Calculated properties

1. Pb3SnO6 (R-3, #148): DFT (PBEsol) volume 14.4 Å³ per atom
2. Ba4AsSe2I (P2/m): DFT (PBEsol) (remark: doubtful: the gap is so narrow that the bands may be inverted) direction-averaged hole mass m_h (harmonic mean) 0.379 m0
3. AlGaSSe2 (Cm, #8): PBEsol+D3(BJ) volume 20.8 Å³ per atom
4. Hg4STe3 (P3m1, #156): DFT (r2SCAN) (remark: without LO-TO splitting) highest Γ-point phonon frequency 238 cm⁻¹
5. CuAgAl2S2Se2 (P1, #1): DFT (r2SCAN) enthalpy of formation -0.84 eV/atom
6. AgHg2GaTe4 (I-42m, #121), under biaxial strain of +2.4% in the (001) plane: DFT (r2SCAN) volume 33.5 Å³ per atom
7. TaOCl2Br (C2/m, #12): r2SCAN+D3(BJ) (remark: without LO-TO splitting) highest Γ-point phonon frequency 465 cm⁻¹
8. magnesia (MgO) (R3m, #160), using the ZnO cell parameters: MACE-MPA-0 (machine-learned potential) (remark: without LO-TO splitting) highest Γ-point phonon frequency 582 cm⁻¹ [expt.: unstrained MgO (rocksalt, Fm-3m): highest zone-centre phonon = 396.5 cm⁻¹ (single crystal, 295 K, infrared reflectance)]
9. zinc tantalate (ZnTa2O6) (C2/m, #12): RS-DDH computed E_g 6.20 eV [expt.: ZnTa2O6 (Pbcn): band gap = 4.36 eV]
10. Cu2VS4 (P-42m, #111), under biaxial strain of +1.6% in the (001) plane: r2SCAN+D3(BJ) average DOS within approximately ±0.2 eV of the Fermi level 0.770 states/eV per atom, strain-induced change in total energy 3.614 meV per atom, average in-plane stress (tensile positive) 1.618 GPa
11. YbPdCu4 (F-43m, #216): optB88-vdW (remark: doubtful) average DOS within approximately ±0.2 eV of the Fermi level 0.235 states/eV per atom
12. ZrTaPd10 (C2/m, #12): DFT (PBEsol) enthalpy of formation -0.52 eV/atom
13. Nb3CN2 (Amm2, #38): rev-vdW-DF2 volume 11.7 Å³ per atom
14. Ag2Ga2SSe3 (C2, #5), +1.6% (001) biaxial strain, out-of-plane dimension fixed: SevenNet-0 (machine-learned potential) strain-induced change in total energy 4.019 meV per atom, average in-plane stress (tensile positive) 1.576 GPa
15. Si4GeSn3 (R3m, #160), under biaxial strain of -2% in the (0001) plane: hybrid DFT (HSE06) volume 24.8 Å³ per atom
16. Pb5CdSe3Te3 (P3m1, #156): DFT (PBEsol) lowest optical phonon frequency at Γ (imaginary shown as negative) 28.02 cm⁻¹
17. Mo2W2Se7S (Cm), -1.5% uniaxial strain along [001], other dimensions held: rVV10 strain-induced change in total energy 2.643 meV per atom, applied uniaxial stress (σ > 0 for tension) -2.735 GPa
18. CdZn4Se4Te (R3m, #160), pressure: 2 GPa: CHGNet 0.3.0 (machine-learned potential) (remark: without LO-TO splitting) highest Γ-point phonon frequency 190 cm⁻¹
19. ZnHg2Cu3 (P-3m1, #164): hybrid DFT (HSE06) (remark: without LO-TO splitting) highest Γ-point phonon frequency 163 cm⁻¹
20. CdHg2ZnTe4 (Cm, #8): hybrid DFT (HSE06) volume 33.7 Å³ per atom
21. Sc6In4AlGa (I4/mmm, #139): rMS-RPBEl average DOS within approximately ±0.4 eV of the Fermi level 0.816 states/eV per atom
22. CsLi2BiBr6 (R-3, #148): HSE03 computed E_g (direct) 4.098 eV
23. Ag3SO4F (P-43m, #215), -3% axial strain in the [110] direction: DFT (PBEsol) volume 13.6 Å³ per atom
24. CaZnGe (P63/mmc, #194), using the CaZnSi cell parameters: DFT (PBEsol) c-axis resistivity scaling figure of merit (ρ_0λ) 59.95 10⁻¹⁶ Ω m²
25. CaZnGa2 (R-3m, #166): AM05 average DOS within approximately ±0.2 eV of the Fermi level 0.345 states/eV per atom, mean Fermi velocity ⟨v_F⟩ 7.703 10⁵ m/s
26. CdHg2Be2O5 (R3m, #160): r2SCANh+SOC computed E_g 0.84 eV
27. Ga2TeSe (R-3m, #166): DFT (PBEsol) elastic constant C13 49.35 GPa, elastic constant C33 83.95 GPa, elastic constant C44 27.41 GPa, in-plane Drude plasma frequency 7.501 eV, bare c-axis plasma frequency ω_p,c 7.313 eV, bulk resistivity × MFP, basal plane 9.842 10⁻¹⁶ Ω m²
28. Ta2WVC4 (Cmmm): MACE-MPA-0 (machine-learned potential) lowest optical phonon frequency at Γ (imaginary shown as negative) -48.95 cm⁻¹
29. PbMnBr2I2 (C2/m, #12): r2SCAN+D3(BJ) average nearest-neighbor distance at the 6-coordinate Mn site 2.853 Å
30. Cu2ZnSnSe2S2 (Fmm2, #42), superlattice period 1 + 1: PET-OMAD-S (machine-learned potential) volume 20.9 Å³ per atom
31. TiPdPtIn (F-43m, #216): AM05 average DOS within approximately ±0.2 eV of the Fermi level 0.807 states/eV per atom, mean Fermi velocity ⟨v_F⟩ 3.048 10⁵ m/s
32. W2SiGe (P2/m, #10): vdW-DF2 average DOS within approximately ±0.2 eV of the Fermi level 0.792 states/eV per atom, mean Fermi velocity ⟨v_F⟩ 5.073 10⁵ m/s